With MS1, we obtain for In2AlNAs2 (I-4m2) ((001) in-plane biaxial strain of +1%) a mean atomic volume of 22 Å^3/atom.
With SOGGA, we obtain for Co3Ga (I4/mmm) a mean atomic volume of 11 Å^3/atom.
Calculations on Rb2NaHgF6 (Fm-3m) with PBEsol yield a mean atomic volume of 17 Å^3/atom.
With HSE06, we obtain for HfNb2RuN4 (P3m1) a mean atomic volume of 11 Å^3/atom.
With SCAN, we obtain for L10 FePt (P4/mmm) (12 GPa) a mean atomic volume of 13 Å^3/atom. In experiments on FePt (P4/mmm) at ambient pressure, the volume is 13.70 Å³/atom (diffraction).
Calculations on TiO2 (P3221) with AM05 yield a mean atomic volume of 20 Å^3/atom. As measured, TiO2 (P42/mnm) has a volume of 10.41 Å³/atom (diffraction).
With GAM, we obtain for RuAuSn4 (P4/mmm) a mean atomic volume of 24 Å^3/atom.
Calculations on Ca2BN2H (R-3m) with PBEsol yield a mean atomic volume of 15 Å^3/atom. When Ca2BN2H (Pnma) is measured, the volume is 14.04 Å³/atom (diffraction).
With Stillinger-Weber (force field), we obtain for Cd6S5Se (C222) a mean atomic volume of 25 Å^3/atom.
Calculations on Co5IrNi2Si4 (I-42m) with PET-OMat-S (machine-learned potential) yield a mean atomic volume of 13 Å^3/atom.
With r2SCAN, we obtain for Ni3Ge (P63/mmc) ([1-100] axis strained uniaxially by +1.2%) a mean atomic volume of 11 Å^3/atom.
Calculations on PdNiGe (P4/nmm) ((110) in-plane biaxial strain of -0.75%) with HSE12s yield a mean atomic volume of 13 Å^3/atom.
With r2SCAN, we obtain for ordered Ba0.5Ca0.5ZnSn (P-3m1) (remark: doubtful: it relaxed to a cell whose proportions differ from the given one's by over 8%) a mean atomic volume of 28 Å^3/atom.
Calculations on ordered Cd0.8Mg0.2S (I-4m2) with r2SCAN yield a mean atomic volume of 25 Å^3/atom.
Calculations on InSb-I with r2SCAN yield a mean atomic volume of 35 Å^3/atom. Experimentally, it has a volume of 34.12 Å³/atom (diffraction).
Calculations on CoPd7 (Fm-3m) with PBEsol yield a mean atomic volume of 14 Å^3/atom.
With HSE06, we obtain for CaZr2TeO8 (Cmmm) ((001) in-plane biaxial strain of -1.5%) a mean atomic volume of 12 Å^3/atom.
Calculations on NaLi2H3I2ClBr3 (P1) with r2SCAN yield a mean atomic volume of 28 Å^3/atom.
Calculations on Li2Cu3Ni3 (Fmmm) with PET-OMat-S (machine-learned potential) yield a mean atomic volume of 11 Å^3/atom.
With r²SCAN+SOC, we obtain for ZrTa2C (Cmmm) ((001) in-plane biaxial strain of +1%) a mean atomic volume of 17 Å^3/atom.
With r2SCAN, we obtain for TaW2Mo (Immm) (16 GPa) a mean atomic volume of 15 Å^3/atom.
With OFR2, we obtain for Ag3In2GaO6 (C2/m) a mean atomic volume of 14 Å^3/atom.
With PBEsol, we obtain for YCu (P63/mmc) a mean atomic volume of 22 Å^3/atom.
Calculations on CuInSiS4 (I-4) with LDA yield a mean atomic volume of 21 Å^3/atom.